First-principles data

Ca2V2Ni11Pd [I4/mmm], pressurized to 4 GPa by r²SCAN -> V/N 12.3 A^3/atom
Pd3CoPtNi7 [Pmm2] by PBEsol -> net spin moment 0.67 Bohr magnetons per atom
Y3GaO6 [Cmc21], pressurized to 2.5 GPa by DD-RSH-CAM -> calculated bandgap 6.78 eV [experiment: Y3GaO6 (Cmc21) at ambient pressure: band gap = 5.49 eV (powder, UV-visible absorption)]
NpGe3 [P4/mmm] by HSE06 -> density of states within about 0.4 eV of the Fermi energy 0.388 states/eV per atom, largest atomic spin magnetic moment 3.390 μ_B
Ba2NiAg3Si2 [P3m1] by r²SCAN -> calculated density 6.203 g/cc, mean nearest-neighbour distance 2.727 Å, a-axis lattice constant 4.400 Å, unit-cell edge length c 11.38 Å, mean bond length between the Ag site and its 6 nearest neighbours 2.672 Å
Ta2Ge [I4/mmm] by PET-OMat-S (machine-learned potential) -> polycrystalline shear modulus in the Voigt-Reuss-Hill approximation 88.22 GPa, E_VRH 228.0 GPa, c11 272.9 GPa, c12 159.7 GPa, c13 105.7 GPa, c33 357.7 GPa
PbMgSn2SeS3 [Cm] by LDA (remark: doubtful: it includes the strain energy of another functional's geometry) -> formation energy from the elements -0.73 eV per atom
ZrAs2O6F2 [P-3m1] by SevenNet-0+D3(BJ) (machine-learned potential) -> formation energy from the elements -2.00 eV per atom
PtFe [R-3m] by r²SCAN -> bulk modulus B 217 GPa [experiment: PtFe (L1_0 tetragonal, P4/mmm): bulk modulus = 231 GPa (300 K, high-pressure synchrotron powder XRD)]
ZnLa2PbO6 [R-3] by PBEsol -> V/N 13.6 A^3/atom
BaCuZn2 [R3m] by HSE06 (remark: doubtful: it includes the strain energy of another functional's geometry) -> relative energy vs. the Cmcm polymorph 11.62 meV atom⁻¹
CrB3 [R-3m] by PBEsol -> c33 277.7 GPa, c44 238.2 GPa, VRH Poisson's ratio 0.228, polycrystalline longitudinal sound velocity 10.55 km/s, shear sound speed (polycrystalline) 6.266 km/s, θ_D^el 1043 K
Zr2V2C3N [R-3m] by SCAN+rVV10 -> V/N 10.8 A^3/atom
V2Ti3Si4 [P21/c] by PET-OMAD-S (machine-learned potential) -> bulk modulus B 154 GPa
Pd3In2Sn3 [R-3m] by PBEsol -> V/N 19.9 A^3/atom
RhPdNi2Si2 [P4mm] by r²SCAN -> formation energy from the elements -0.69 eV per atom